DFT results

According to optPBE-vdW, NbRh3 (Pm-3m) (remark: without LO-TO splitting) has a top zone-centre optical mode of 210 cm-1.
According to r²SCAN, half-Heusler LuNiSb (F-43m, no. 216) (at 8 GPa) has a computed Eg^dir of 1.437 eV.
At the r²SCAN level, Sn2Hg2ZnS5 (R3m) (remark: doubtful: the gap is so narrow that the bands may be inverted) shows a conduction-band effective mass of 0.86 m₀.
According to rVV10, SrSiSn3 (Fmm2) has a computed band-gap energy of 0.00 eV.
At the PBEsol level, Nb3Ru6InGa2 (Immm) shows an incompressibility of 247 GPa.
At the PBEsol level, BaCa3O4 (P63/mmc, no. 194) shows an average electronic part of the relative permittivity of 4.272 and a polarization-averaged long-wavelength refractive index of 2.067.
According to PBEsol, HgRh2O4 (Fd-3m, no. 227) (remark: without LO-TO splitting) has a top zone-centre optical mode of 580 cm-1.
At the LDA level, NaLi2SeCl (I4mm) shows an orientationally averaged effective hole mass (harmonic average) of 0.984 m₀.
At the r2SCAN+D3(BJ)-ATM+SOC level, Sr2RhAl (R3m, no. 160) shows an average DOS within approximately ±0.2 eV of the Fermi level of 0.636 states/eV per atom and an average vF of 4.124 10⁵ m/s.
According to HISS, 1T-germanium(II) iodide (+1.5% biaxial strain in the (0001) plane) has a computed Eg^dir of 2.878 eV. When unstrained GeI2 (P-3m1) is measured, the band gap is 2.59 eV (optical measurement).
At the MACE-MPA-0 (machine-learned potential) level, AlIn2Se2S2 (C2/m, no. 12) shows a lowest zone-centre optic mode frequency (negative when imaginary) of 29.04 cm-1.
According to HSE06+BSE, Ba3SrNb2O9 (P-3m1) (-4.5% biaxial strain in the (10-10) plane) has a binding energy of the lowest zero-momentum exciton of 0.575 eV and a real part of the complex refractive index at 589 nm with excitonic effects of 2.232.
At the OFR2 level, SrPbAlNbO6 (F-43m, no. 216) shows a conduction-band effective mass of 1.06 m₀.
At the r2SCAN+rVV10 level, AlB2N3 (Cm, no. 8) (+2% biaxial strain in the (001) plane, other dimensions held) shows a computed band-gap energy of 3.26 eV.
According to r²SCAN, SrCu2 (P6/mmm) (on the lattice of SrZn2) has a basal-plane ρλ of 13.74 10⁻¹⁶ Ω m² and a ρλ product along [001] of 22.89 10⁻¹⁶ Ω m².
At the PBEsol level, W2Mo4C5Si (P3m1) (remark: without LO-TO splitting) shows a top zone-centre optical mode of 721 cm-1.